Calculated properties

## Zn7HgS8 (P3m1)
MACE-MPA-0 (machine-learned potential) results
stiffness matrix element C44: 25.13 GPa

## rhombohedral Hg2 S4 Se1 Zn3 (R3m)
Stillinger-Weber (force field) results
stiffness matrix element C44: 24.09 GPa

## trigonal C2 Si1 Ti1 (P3m1)
SevenNet-0 (machine-learned potential) results
stiffness matrix element C44: 34.68 GPa
VRH Poisson's ratio: 0.377
v_L (polycrystal): 9.155 km/s
speed of sound (shear waves, polycrystal): 4.064 km/s
Debye temperature Θ_D from the average sound velocity: 601.9 K

## Cd2AsCl (P3m1)
PET-OMat-S (machine-learned potential) results
stiffness matrix element C44: 4.86 GPa
VRH Poisson's ratio: 0.348
v_L (polycrystal): 2.786 km/s
speed of sound (shear waves, polycrystal): 1.344 km/s
Debye temperature Θ_D from the average sound velocity: 142.8 K

## rhombohedral Fe4 Ga2 Nb1 Ta1 (R-3m)
MACE-MPA-0 (machine-learned potential) results
stiffness matrix element C44: 87.98 GPa

## cubic Ru (Fm-3m)
vdW-DF2 results
stiffness matrix element C44: 192.8 GPa
VRH Poisson's ratio: 0.248
v_L (polycrystal): 6.290 km/s
speed of sound (shear waves, polycrystal): 3.640 km/s
Debye temperature Θ_D from the average sound velocity: 487.6 K
observed: Ru (A3, P63/mmc): Debye temperature = 580 K; Ru (P63/mmc): longitudinal speed of sound = 6.78 km/s (single crystal, 295 K); Ru (hcp, P63/mmc): Poisson's ratio = 0.25, transverse speed of sound = 3740 m/s, or 3.74 km/s

## tetragonal Co1 Ni2 Pd1 (P4/mmm)
PET-OMat-S (machine-learned potential) results
stiffness matrix element C44: 109.3 GPa

## trigonal Hg3 S1 Se1 Te1 (P3m1)
MACE-MPA-0 (machine-learned potential) results
stiffness matrix element C44: 12.07 GPa
VRH Poisson's ratio: 0.343
v_L (polycrystal): 2.796 km/s
speed of sound (shear waves, polycrystal): 1.367 km/s
Debye temperature Θ_D from the average sound velocity: 144.3 K

## CuAu-ordered Ga2AsSb (P-4m2)
PBEsol results
stiffness matrix element C44: 41.47 GPa
VRH Poisson's ratio: 0.268
empirically estimated Vickers hardness: 4.931 GPa
v_L (polycrystal): 4.360 km/s
speed of sound (shear waves, polycrystal): 2.455 km/s
Debye temperature Θ_D from the average sound velocity: 275.4 K

## tetragonal Al2 Mg1 O6 Zr1 (P4/mmm)
SevenNet-0 (machine-learned potential) results
stiffness matrix element C44: 86.89 GPa
VRH Poisson's ratio: 0.281
v_L (polycrystal): 8.776 km/s
speed of sound (shear waves, polycrystal): 4.842 km/s
Debye temperature Θ_D from the average sound velocity: 750.7 K

## trigonal Mg1 N2 Sn1 (P3m1)
PET-MAD-S 1.6 (machine-learned potential) results
stiffness matrix element C44: 55.54 GPa
VRH Poisson's ratio: 0.282
v_L (polycrystal): 6.477 km/s
speed of sound (shear waves, polycrystal): 3.569 km/s
Debye temperature Θ_D from the average sound velocity: 490.3 K

## trigonal Ni1 Pd1 Pt1 (P3m1)
MACE-MPA-0 (machine-learned potential) results
stiffness matrix element C44: 62.33 GPa
VRH Poisson's ratio: 0.342
v_L (polycrystal): 4.581 km/s
speed of sound (shear waves, polycrystal): 2.244 km/s
Debye temperature Θ_D from the average sound velocity: 309.5 K